Calculated properties

tetragonal ordered Mg0.5Cd0.5Te (P-4m2) by evGW0@r2SCAN => theoretical lowest direct band-gap energy E_dir 2.798 eV
rhombohedral ordered Cd0.5Hg0.25Zn0.25Se (R3m) by HSE => theoretical lowest direct band-gap energy E_dir 1.000 eV
orthorhombic SnS (Pnma), +1.2% uniaxial strain along [001] by MS0 => theoretical lowest direct band-gap energy E_dir 1.255 eV [lab value: unstrained SnS (alpha-SnS, orthorhombic Pnma): smallest direct gap = 1.3 eV (single crystal, 300 K, spectroscopic ellipsometry)]
tetragonal PbMg2GeAs4 (I-4) by M06-2X => theoretical lowest direct band-gap energy E_dir 2.935 eV
RbKHgTe (F-43m) by AM05 => theoretical lowest direct band-gap energy E_dir 1.837 eV
tetragonal B2AsN (P-4m2), at 8 GPa by B3PW91 => theoretical lowest direct band-gap energy E_dir 1.167 eV
tetragonal MgBaAsBr (P4/nmm), +2% biaxial strain in the (110) plane by HSE => theoretical lowest direct band-gap energy E_dir 2.011 eV, total energy per atom referenced to zero strain 4.877 meV/atom, average in-plane normal stress (+ tensile, − compressive) 1.281 GPa
orthorhombic Cu2SiS3 (Cmc2_1), +0.75% biaxial strain in the (010) plane by HSE => theoretical lowest direct band-gap energy E_dir 2.619 eV [lab value: unstrained Cu2SiS3 (Cc): band gap = 2.56 eV (powder)]
AgZn2GaO4 (I-42m) by HSE => theoretical lowest direct band-gap energy E_dir 1.929 eV
MgMoN2 (P63/mmc) by TPSSh => theoretical lowest direct band-gap energy E_dir 2.193 eV
rhombohedral Al5In2As4P3 (R3m) by r2SCAN+SOC => theoretical lowest direct band-gap energy E_dir 1.415 eV
trigonal ordered In0.5Al0.5P (P3m1), -1.5% uniaxial strain along [0001] by MS2 => theoretical lowest direct band-gap energy E_dir 2.057 eV [lab value: In0.5Al0.5P (zincblende random alloy, F-43m): smallest direct gap = 2.6 eV (film, low-temperature optical absorption)]